Computed values

Crystal	Space group	System	Method	Remark	Result	experiment
GeMnY(11-20) surface	P-62m	-	r²SCAN	-	r²SCAN adsorption energy of H -1.00 eV; r²SCAN adsorption energy of N -2.27 eV; E_ads(H) − E_ads(N) (r2SCAN) 1.27 eV	-
Li2Mg2Hg3Al2S9	Cm	-	HSE	-	calculated E_g 2.89 eV	-
AlSi2Y2	P4/mbm	-	r²SCAN	-	average volume per atom 20.2 Å³ per atom	AlSi2Y2 (Immm): volume = 20.17 Å³/atom (diffraction)
Cs3InO3(11-1) surface	C2/m	-	RPBE	relaxed again to a volume 13% larger than its try's	RPBE adsorption energy of H -0.01 eV	-
Hf2N4NaTa	R-3m	-	r²SCAN	-	calculated E_g 0.00 eV	-
Ag8Al5F28K2Mn	P2	-	HSE	-	calculated E_g 3.20 eV	-
NiRhSnTe	P21/m	-	r²SCAN	-	magnetic moment per atom 0.00 μB/atom	-
Ba5CsKNb8O26	Imm2	-	r²SCAN	-	density 5.35 g cm⁻³; atomization energy per atom 6.39 eV per atom	-
AgPt3Sn4	P-3m1	H in an interstitial position (H_i)	r²SCAN	-	interstitial hydrogen binding energy -0.72 eV; relaxation volume Ω_rel of an interstitial hydrogen atom 3.8 Å3; change in total magnetic moment of the cell on adding one H atom 0.00 Bohr magnetons	-
zinc-blende InN	-	-	r²SCAN+rVV10	-	average volume per atom 15.5 Å³ per atom	InN (P63mc): volume = 15.39 Å³/atom (diffraction)
C8Hf4KSb2Ta5	R-3m	-	r²SCAN	-	rigidity modulus 72 GPa; Young's modulus E 189 GPa	-
Ba3C6Sr	P21	substitutional N on the C site (N_C)	the study of a defect (r²SCAN+rVV10, against HSE06's band edges)	-	mid-gap defect formation energy in the most favourable chemical-potential limit -0.30 eV	-
LaO4Sr3	Pm-3m	-	r²SCAN+rVV10	-	magnetic moment per atom 0.00 μB/atom	-
Ir2TaTi	P4/mmm	-	r²SCAN	-	calculated E_g 0.00 eV	-
S6ScY3	Ia-3	-	a fit to the RPA's screening (on r²SCAN's bands)	-	screening wave vector 1.25 Å⁻¹	-
GeS2(010) surface	I212121	-	r²SCAN+rVV10	-	specific surface energy 0.28 J m⁻²	-
BaIn7Sc6Te14	R-3	compare: mixture	RPBE against the same mixture relaxed again	-	energy above the competing-phase mixture (RPBE) 21 meV per atom	-
CoFe4Zn4	I4/mmm	-	r²SCAN	-	magnetic moment per atom 1.36 μB/atom	-
As2Hf5NbSi10(100) surface	P21/m	-	the study of adsorption in HSE06+D4 (starting from r²SCAN's structures)	-	ΔE_H* (HSE06+D4) -0.38 eV; E_ads of OH (HSE06+D4) 0.08 eV; E_ads(H) − E_ads(OH) (HSE06+D4) -0.46 eV	-
AlNiTi(110) surface	Imma	-	r²SCAN	-	specific surface energy 2.18 J m⁻²	-
ScWB3	Cmcm	(170) surface	r²SCAN	-	electron work function 4.27 eV	-
Mg2N5Zr3	Immm	-	GGA-PBEsol	-	average volume per atom 11.3 Å³ per atom	-
HfInIr2(213) surface	I4/mmm	-	r²SCAN	-	specific surface energy 2.06 J m⁻²	-
KYGeO4	Pnma	-	HSE	-	calculated E_g^dir 5.72 eV	-
Tb2Pd2Sn	P4/mbm	-	r²SCAN	-	average volume per atom 21.9 Å³ per atom	-
Ba4Mn8O27Sr5Ti	R3m	-	r²SCAN	-	rigidity modulus 35 GPa; Young's modulus E 92 GPa	-
Co16Fe8SiSn7	Fm-3m	-	r²SCAN	-	magnetic moment per atom 1.50 μB/atom	-
Be3CoTi4	R-3m	-	r²SCAN	-	formation enthalpy -0.20 eV per atom	-
CsInSn3Se2S6	P-3m1	-	r²SCAN+rVV10	-	density 3.90 g cm⁻³; energy above the convex hull of competing phases 14 meV per atom; atomization energy per atom 3.59 eV per atom	-
Cu4S4Ti	I-42m	-	r²SCAN+rVV10	-	bulk modulus 89 GPa	-
Ge2O6Si	Pnma	-	HSE	-	calculated E_g^dir 5.43 eV	-
MnSn3O8	Pmmm	-	r²SCAN+rVV10	-	rigidity modulus 103 GPa; Young's modulus E 267 GPa	-